Computed values

ScGe2SbSe5 (space group P3m1) by rVV10 → length of lattice vector a 4.021 angstrom, c-axis length 16.15 angstrom, ρ 5.188 g cm⁻³, average nearest-neighbour interatomic distance 2.774 angstrom, average bond length from Ge to its 6 closest atoms 2.870 angstrom
wurtzite AlN, neutral Al_i, under +1% of biaxial strain in the (0001) plane, 36-atom cell, Al-rich by PBE (remark: doubtful: it includes the strain energy of another functional's geometry) → E_form 10.20 eV
WSSe (space group P-3m1), sheet, 4 layers by PBE+D3(BJ) → EA 3.59 eV
VSe2 (space group P-3m1), As_Se, 1 in 18 by PBE+D3(BJ) → length of lattice vector a 3.297 angstrom, c-axis length 5.898 angstrom, mean dopant-site bond length (CN = 3) 2.497 angstrom, per-atom volume change ΔV/V0 -1.404 %
SiSe2 (space group Ibam), neutral Se_Si, 36-atom cell, Si-rich by PBE+D3(BJ) → E_form 3.18 eV
orthorhombic PtSi (space group Pnma), (100) surface, 11.3 Å film by PBE → E_vac − EF 4.95 eV; vs experimental value: PtSi (Pnma): work function 5.4 eV (approximate mid-value of reported values)
VTaC2(110) surface (space group P4/mmm), 8.7 Å film by PBEsol → density of states within about 0.2 eV of the Fermi energy 0.565 states/eV per atom
Al2NP (space group R3m) by PBE → length of lattice vector a 3.481 angstrom, c-axis length 17.48 angstrom, ρ 2.688 g cm⁻³, average nearest-neighbour interatomic distance 2.040 angstrom, shortest interatomic distance 1.911 angstrom
ordered Hf0.5Zr0.5SnSe4, sheet by MACE-MPA-0 (machine-learned potential) (remark: doubtful: the cell and its end members may not have kept one structure) → ΔE_mix vs. isostructural 2D Hf3ZrSe8 and 2D ZrSn3Se8 19.22 meV/atom
ordered Al0.1In0.1Ga0.8Sb (space group Pm) by PBEsol → ρ 5.433 g cm⁻³, average nearest-neighbour interatomic distance 2.652 angstrom, length of lattice vector a 7.535 angstrom, lattice parameter b 4.379 angstrom, c-axis length 17.93 angstrom, conventional unit-cell parameter β 97.84 °
NaCl-type LuN(001) surface, 7.1 Å film by PBE → average nearest-neighbour interatomic distance 2.305 angstrom, vertical distance between the film's topmost and bottommost nuclei 4.622 angstrom, shortest interatomic distance 2.300 angstrom
MnAl2O4 spinel (space group Fd-3m), neutral O vacancy, 28-atom cell by r2SCAN → mean outward displacement of first-shell atoms from the defect site -0.070 angstrom, maximum change in position of a host atom 0.317 angstrom
ZrSiO4 (space group I41/amd), (110) surface, 9.4 Å film by PBEsol → ionization potential (IP) 7.84 eV
ε-InSe (space group P-6m2) by revPBE+D3(BJ) → calculated widest band gap in the vicinity of the Fermi level 0.404 eV, calculated E_LUMO − E_HOMO 0.404 eV; vs experimental value: band gap 1.31 eV (4 K, near-band-edge photoluminescence peak)
Sc5AlN6 (space group C2/m), C_N (next to 6 Sc), 1 in 12 by PBE+D2 (remark: doubtful: it includes the strain energy of another functional's geometry) → substitutional energy 4.01 eV
ordered Sn0.125Si0.375Ge0.5 (space group P1), C_Ge (site 1 of 4), 1 in 16 by MS2 (remark: doubtful: it includes the strain energy of another functional's geometry) → substitutional energy 1.97 eV